DFT results

monoclinic BaPbTiSnO6 (Pm); PBE; average volume per atom 13.9 Å^3/atom
hexagonal Cu3Zn (P-6m2), neutral Zn vacancy, 36-atom supercell; optB88-vdW; density of states within about 0.4 eV of the Fermi energy 0.288 states/eV per atom
rhombohedral LaSc2BiO6 (R3); revPBE (remark: doubtful: it includes the strain energy of another functional's geometry); E_f -2.82 eV atom⁻¹
tetragonal BaFe2As2 (I4/mmm); PBEsol; average volume per atom 18.8 Å^3/atom; vs observed: volume 20.43 Å³/atom (293 K, diffraction)
trigonal hafnium ditelluride (P-3m1), substitutional P on the Te site, substitution level 1/18; PBE+D3(BJ); unit-cell edge length a 3.877 Å; cell length c 6.511 Å; mean distance between the dopant and its 3 nearest neighbours 2.519 Å; atomic volume change ΔΩ/Ω0 -1.183 %
TiO2-II (Pbcn), (100) surface, 9.1 Å film; PBE0; E_vac − E_CBM 4.55 eV; vs observed: TiO2 (phase not stated): electron affinity 4 eV
Ta3CN2 (Amm2), (010) surface, 9.2 Å film; PBE; workfunction 4.46 eV
stishovite (silica) (P4_2/mnm), (001)-oriented surface, slab thickness = 6.7 Å; PBE; ionisation energy 6.78 eV; vs observed: SiO2 (amorphous): ionisation energy 9.4 eV
δ-niobium nitride; RPBE; average volume per atom 11.2 Å^3/atom; vs observed: volume 10.57 Å³/atom (diffraction)
monoclinic SnGeS2Se2 (Cm), nanosheet, 1-layer-thick film; PBE+D3(BJ); E_vac − E_CBM 5.54 eV
zinc-blende SnGe, (110)-oriented surface, H-terminated 4.4 Å slab; PBE; E_vac − E_CBM 3.53 eV
hexagonal lanthanum chloride (P6_3/m); r2SCANh; calculated width of the largest electronic gap close to EF 5.522 eV; calculated energy gap between occupied and unoccupied states 5.522 eV; vs observed: band gap 7.0 eV